Crystal & Space group & System & Method & Remark & Atomic volume [Å3/atom] & experiment \\
\hline
SnGaMn & I4/mmm, no. 139 & no spin & r²SCAN & - & 17 & - \\
Mn$_{3}$N & P6$_{3}$22, no. 182 & +1.6% biaxial strain in the (10-10) plane & r²SCAN & - & 12 & - \\
Li2SnF6 & P321 & - & r²SCAN & - & 11 & - \\
NbIr2Al6 & Fmmm & - & mBEEF & - & 14 & - \\
SnSeO & P31 & +1% biaxial strain in the (0001) plane & MACE-MPA-0+D3(BJ) (machine-learned potential) & - & 25 & - \\
AuAg$_{2}$Sb$_{4}$ & C2/m, no. 12 & -0.5% biaxial strain in the (001) plane & r²SCAN & - & 25 & - \\
LuLa$_{3}$Ba$_{3}$O$_{9}$ & R3, no. 146 & - & r²SCAN & - & 19 & - \\
Mn3GaVSe8 & R3m & +1% biaxial strain in the (0001) plane & GGA-PBEsol & doubtful & 19 & - \\
Co$_{5}$Mn$_{4}$ & I4/mmm, no. 139 & - & HSE06 & - & 13 & - \\
In$_{2}$AuNi$_{2}$Cu & Cmmm, no. 65 & -3% uniaxial strain along [001] & GGA-PBEsol & - & 17 & - \\
Y3CuSe6 & P-1 & +2% uniaxial strain along [001] & HISS & - & 25 & - \\
TiNi3 & Pmmn & at 10 GPa & PET-MAD-S 1.6 (machine-learned potential) & - & 11 & TiNi3 (P63/mmc) at ambient pressure: volume = 11.67 Å³/atom (diffraction) \\
Pb$_{3}$AsClBr$_{2}$ & P4/mmm, no. 123 & - & PET-OMat-S (machine-learned potential) & - & 34 & - \\
hexagonal dilithium peroxide & P6$_{3}$/mmc, no. 194 & - & CAM-B3LYP & - & 8 & volume = 8.47 Å³/atom (diffraction) \\
Ga$_{2}$Pd$_{4}$Mg$_{3}$ & P$\bar{3}$m1, no. 164 & +2.4% biaxial strain in the (0001) plane & HSE06 & - & 16 & - \\
Ni$_{2}$Co$_{2}$RuSi$_{10}$ & R3m, no. 160 & -1.2% biaxial strain in the (0001) plane & GGA-PBEsol & - & 13 & - \\